First-principles data

formula, space group, case, theory, remark, result, experimental value
SrBaKO6I, R3, -, DFT (PBEsol), -, computed smallest direct gap 2.349 eV, -
ZrVSe2Te2, P3m1, -, r²SCAN+rVV10, -, volume 25.9 Å³ per atom, -
Al2AsSb, R3m, -, DFT (r2SCAN), -, lattice constant a 4.192 Å; lattice constant c 20.59 Å; density 3.983 g/cm³; mean distance to the nearest neighbour 2.519 Å; shortest distance from As to its first shell of neighbours 2.464 Å; longest distance from As to its first shell of neighbours 2.532 Å, -
WMnO4, Cmmm, -, DFT (PBEsol), -, volume 10.7 Å³ per atom, WMnO4 (P2/c): volume = 11.58 Å³/atom (diffraction)
AlPd2Ta, P4/mmm, "(001) biaxial strain, ε = -1%", MS0, -, "density of states within about 0.2 eV of the Fermi level 0.603 states/eV per atom; mean Fermi velocity 5.198 10⁵ m/s; energy relative to the unstrained cell 2.150 meV/atom; mean in-plane stress, positive in tension -2.110 GPa", -
Zn5Pt3, Cmmm, -, MACE-MPA-0 (machine-learned potential), -, lowest optical phonon at the zone centre (negative if imaginary) 53.20 cm⁻¹, -
W7Cu, C2/m, -, SevenNet-0 (machine-learned potential), -, bulk modulus 294 GPa, -
AlTiSc2, Fm-3m, -, hybrid DFT (HSE06), doubtful, lowest optical phonon at the zone centre (negative if imaginary) 184.6 cm⁻¹, -
Na2RbSbO4, I-42m, -, DFT (LDA), -, static dielectric constant 6.4, -
CrFeCoPb, F-43m, -, HISS, doubtful; without LO-TO splitting, highest zone-center phonon frequency 185 cm⁻¹, -
Sr2NH, P-3m1, -, DFT (PBEsol), without LO-TO splitting, highest zone-center phonon frequency 712 cm⁻¹, -
Al3Ga2InSb6, P3m1, "(11-20) biaxial strain, ε = -2%", AM05, -, "energy relative to the unstrained cell 7.875 meV/atom; mean in-plane stress, positive in tension -2.105 GPa", -
AgCsAsCl6, C2, -, DFT (PBEsol), -, computed band gap 0.00 eV, -
PtCu3, Pm-3m, -, hybrid DFT (HSE06), -, formation energy -0.19 eV per atom, formation enthalpy = -43.2 kJ/mol
Zn2NbSi, P4/mmm, -, MS2, -, density of states within about 0.2 eV of the Fermi level 0.488 states/eV per atom; mean Fermi velocity 5.618 10⁵ m/s, -
Zn2MgTe3, P3m1, -, DFT (r2SCAN), without LO-TO splitting, highest zone-center phonon frequency 277 cm⁻¹, -